triclinic TiSi2O5 (space group P1, No. 1) by r²SCAN+U => highest magnetic moment on any atom 1.00 Bohr magnetons, saturation magnetic polarisation J_s 0.00 T
KTl3Co8S8 (space group P4/mmm), (001) surface by DFT (r2SCAN) => work function Φ 3.33 eV
TiGe3N5 (space group P3m1) by DFT (r2SCAN) => density 5.10 g/cc, energy relative to competing phases 90 meV per atom, cohesive energy 4.95 eV/atom
tetragonal Ni3Pd6Sb (space group P4/nmm, No. 129) by DFT (r2SCAN) => formation energy -0.12 eV/atom
Co2GeTe5 (space group Pnnm) by r²SCAN+rVV10 => density 7.11 g/cc, energy relative to competing phases 137 meV per atom, cohesive energy 3.34 eV/atom, density of states at the Fermi level 0.33 per eV per atom
Pb3Cu8O16 (space group P-4) by DFT (r2SCAN) => density 7.42 g/cc, cohesive energy 3.87 eV/atom, density of states at the Fermi level 0.342 per eV per atom
monoclinic InThMo2N5 (space group P2, No. 3) by DFT (r2SCAN) => computed VBM–CBM gap 0.00 eV
hexagonal MoSe3 (space group P-62m, No. 189) by r²SCAN+rVV10 => density 5.42 g/cc, energy relative to competing phases 268 meV per atom, cohesive energy 3.82 eV/atom, density of states at the Fermi level 0.36 per eV per atom
monoclinic Cr2Ge3O10 (space group Cm, No. 8) by r²SCAN+rVV10 => elastic shear modulus 132 GPa, Young's modulus (Y) 337 GPa
monoclinic MnWO4(SeO3) (space group P2_1/c, No. 14) by HSE06+D3 (remark: the magnetic order is undecided) => net magnetic moment μ 0.30 μB/atom
monoclinic Cd3InCr8AsSe3S12 (space group Pm, No. 6) by DFT (r2SCAN) => atomic volume 20.2 Å^3/atom
Sr3Ca3Al4Te2O18 (space group P321), (01-11) surface by DFT (r2SCAN) (remark: may be polar) => γ_surf 1.41 J/m^2
tetragonal NbCo2 (space group I4/mmm, No. 139) by a learned potential, on a structure that the potential relaxed and DFT didn't => MLIP-relaxed volume (no DFT relaxation) 13.14 Å^3/atom, MLIP formation energy (MLIP-relaxed structure, no DFT relaxation) 0.003 eV/atom, ML-potential decomposition energy (negative if stable, structure relaxed by the potential and not by DFT) 142 meV per atom; vs measured: NbCo2 (Fd-3m): volume = 12.95 Å³/atom (diffraction), formation enthalpy = -13.7 kcal/mol (298 K)
CuV2S4 (space group Fd-3m), (310) surface by r²SCAN+rVV10 => work function Φ 5.50 eV
orthorhombic La2Fe4Ge3Si (space group Amm2, No. 38) by DFT (r2SCAN) => bulk modulus B_0 98 GPa
cubic Cu3Ge2Os2O12 (space group Pn-3, No. 201) by r²SCAN+U => bulk modulus B_0 242 GPa
YRhWO6 (space group P-31c) by DFT (r2SCAN) => density 7.51 g/cc, energy relative to competing phases 202 meV per atom, cohesive energy 6.07 eV/atom
NiAs-type MgS by DFT (r2SCAN) => net magnetic moment μ 0.00 μB/atom
trigonal Co2PdBi (space group P3, No. 143) by r²SCAN+rVV10 => atomic volume 16.7 Å^3/atom
Ga2GeO5 (space group Pnnm) by DFT (r2SCAN) => density 4.94 g/cc, energy relative to competing phases 14 meV per atom, cohesive energy 4.94 eV/atom; vs measured: density = 4.98 g/cm³
hexagonal Cr6Ga3CN2 (space group P6_3/mcm, No. 193) by DFT (r2SCAN) => lowest energy among non-FM spin configurations, referenced to FM -149 meV per magnetic atom
cubic V2FeIr (space group Fm-3m, No. 225) by DFT (r2SCAN) => net magnetic moment μ 0.24 μB/atom
Cs2S (space group Fm-3m) by DFT (r2SCAN) => computed VBM–CBM gap 2.32 eV
HfCuSi (space group Pnma), (112) surface by DFT (r2SCAN) => γ_surf 2.01 J/m^2